Within WC, hexagonal gallium(III) phosphide (under an applied pressure of 2 GPa) is found to have a mean atomic volume of 20.1 Å3/atom. Measurements on GaP (F-43m) at ambient pressure find a volume of 20.24 Å³/atom (diffraction).

CaCl2-type calcium bromide ([010] axis strained uniaxially by +1%) was studied in PET-OMat-S (machine-learned potential), where its mean atomic volume equals 34.4 Å3/atom. In experiments on unstrained CaBr2 (Pnnm), the volume is 32.74 Å³/atom (diffraction).

Within PET-MAD-S 1.6 (machine-learned potential), PtCoO2 (R-3m) is found to have a mean atomic volume of 10.2 Å3/atom.

TaNbC (P2/m) was studied in DFT-PBEsol, where its mean atomic volume equals 13.7 Å3/atom.

wurtzite indium(III) arsenide (biaxially strained by +2.4% in the (11-20) plane) was studied in DFT-PBEsol, where its mean atomic volume equals 29.0 Å3/atom. In experiments on unstrained InAs (F-43m), the volume is 27.79 Å³/atom (diffraction).

Within DFT-PBEsol, tetragonal Al3Co3TaTi (P-4m2) is found to have a mean atomic volume of 13.2 Å3/atom.

cubic GaK2BO4 (F-43m) was studied in MS2, where its mean atomic volume equals 13.4 Å3/atom.

tetragonal Fe2CuSr3O6 (P4/mmm) (biaxially strained by -1.6% in the (001) plane) was studied in PET-OMat-S (machine-learned potential), where its mean atomic volume equals 13.8 Å3/atom.

rhombohedral AlBiO3 (R3m) (biaxially strained by +2.4% in the (0001) plane) was studied in revPBE, where its mean atomic volume equals 12.5 Å3/atom.

Within PET-MAD-S 1.6 (machine-learned potential), Cd2HgZn2S5 (Cm) (+1% uniaxial strain along [010]) is found to have a mean atomic volume of 23.1 Å3/atom.

tetragonal CaSrAsBr (P4/mmm) was studied in DFT (LDA), where its mean atomic volume equals 27.1 Å3/atom.

rhombohedral SbAs (antimony arsenide) (R3m) was studied in DFT (LDA), where its mean atomic volume equals 24.6 Å3/atom. In experiments on SbAs (R-3m), the volume is 25.35 Å³/atom (diffraction).